DFT results

When a (131)-oriented surface of triclinic Ti2Ta4Nb5 [P-1, #2] is calculated with r2SCAN, the electron work function is 3.60 eV.
We ran r2SCAN on monoclinic Zr2TaC2 [C2/c, #15] and found that its lowest Drude plasma frequency in any crystal direction is 3.03 eV, its free-carrier plasma frequency along the direction where it is highest is 4.34 eV, its ωp,a is 3.50 eV, its ωp (E ∥ b) is 3.58 eV, its ħω_p,c is 3.58 eV and its root mean square Fermi velocity is 4.94 10⁵ m/s.
When rhombohedral KErTe2 [R-3m, #166] is calculated with r2SCAN, the atomic volume is 35.0 Å³ per atom. Experiment gives KErTe2 (R-3m) a volume of 34.06 Å³/atom (diffraction).
We ran r2SCAN on hexagonal Hf3Ir2In3 [P-62m, #189] and found that its theoretical density is 13.37 g/cm³, its E_hull (compound itself excluded from the hull) is -54 meV per atom, its E_coh is 5.79 eV/atom and its DOS at the Fermi level is 0.29 per eV per atom.